First-principles data

With DFT-PBEsol, we obtain for Hg2Pd5Sn in P4/mmm a density ρ of 13.39 g/cm3, an energy above the convex hull of competing phases of 14 meV atom⁻¹ and a density of states at the Fermi level of 0.20 per eV per atom.
Calculations on a (110)-oriented surface of Cs2MgTe2 in Ibam with DFT-r2SCAN yield a surface formation energy of 0.16 J m⁻².
With DFT-r2SCAN, we obtain for Ca6Sc4Mg19 in F-43m a calculated energy gap of 0.00 eV.
Calculations on a (130)-oriented surface of Ag4CuIn4Li5O20Sc6 in C2/m with DFT-r2SCAN yield an E_vac − E_VBM of 4.97 eV.
Calculations on Ba6RuTe2 in Fm-3m with r2SCAN+rVV10 yield a magnetic moment per atom of 0.00 μB/atom.
With r2SCAN, initial state alone, we obtain for H6N4O12 in P-1 (element: N) an average N 1s binding energy in the initial-state approximation of 401.24 eV and a maximum N 1s BE difference between sites (initial-state estimate) of 0.97 eV.
With r2SCAN+rVV10, we obtain for Ta11Se2S3 in C2/m a magnetic moment per atom of 0.00 μB/atom.
With DFT-r2SCAN, we obtain for L11 PtAg in R-3m a formation enthalpy of -0.08 eV/atom.
With DFT-r2SCAN, we obtain for Co2NaO4 in R-3m a bulk modulus K of 105 GPa.
With DFT-r2SCAN, we obtain for a (010)-oriented surface of AgNb2Se4 in Pnnm a vacuum work function of 3.90 eV.
With r2SCAN+rVV10, we obtain for tungsten sulfoselenide in P-3m1 a formation enthalpy of -0.75 eV/atom.
Calculations on O15Ti8 in C2/m with DFT-PBEsol yield a cell volume per atom of 11.1 Å^3/atom. Experiment gives O15Ti8 (P-1) a volume of 10.51 Å³/atom (diffraction).
With r2SCAN+rVV10, we obtain for Al2As3Ga in Pbca a modulus of elasticity in shear of 33 GPa and an elastic modulus of 85 GPa.
With r2SCAN+rVV10, we obtain for TlPbCdBr5 in P21/c a bulk modulus K of 21 GPa.
Calculations on MgHfWN4 in P4122 with DFT-r2SCAN yield a formation enthalpy of -1.14 eV/atom.
Calculations on Li2PbS4Zn in I-4 with G₀W₀@r2SCAN yield a calculated G0W0 band gap of 2.55 eV.
With DFT-r2SCAN, we obtain for CuFePd6 in Fm-3m a formation enthalpy of -0.09 eV/atom.
With r2SCAN, against HSE06's band edges, we obtain for an interstitial H atom in AlLaNb4O14SiSr3 in P21 a formation energy of H_i⁺ at the VBM of 1.54 eV.
With r2SCAN+U, we obtain for AlO32W8Y7 in Fmmm a bulk modulus K of 193 GPa.
With DFT-r2SCAN, we obtain for a (0001)-oriented surface of cadmium metaarsenate in P-31m a surface formation energy of 1.03 J m⁻².
Calculations on Al2Hg3Li2Mg2S9 in P1 with DFT-HSE06 yield a calculated minimum vertical gap between the valence and conduction bands of 2.90 eV.
Calculations on Mn11RhSe12 in C2/m with r2SCANh yield a cell volume per atom of 19.8 Å^3/atom.
Calculations on Cs2Pb2O3 in I41/a with DFT-HSE06 yield a calculated minimum vertical gap between the valence and conduction bands of 3.32 eV, a calculated electronic band gap Eg with SOC included of 3.19 eV, a density ρ of 4.71 g/cm3 and an energy above the convex hull of competing phases of 44 meV atom⁻¹.
With DFT-r2SCAN, we obtain for Bi2GeO8Te in I-4 a density ρ of 7.88 g/cm3, an energy above the convex hull of competing phases of 104 meV atom⁻¹ and an energy of cohesion of 4.09 eV/atom.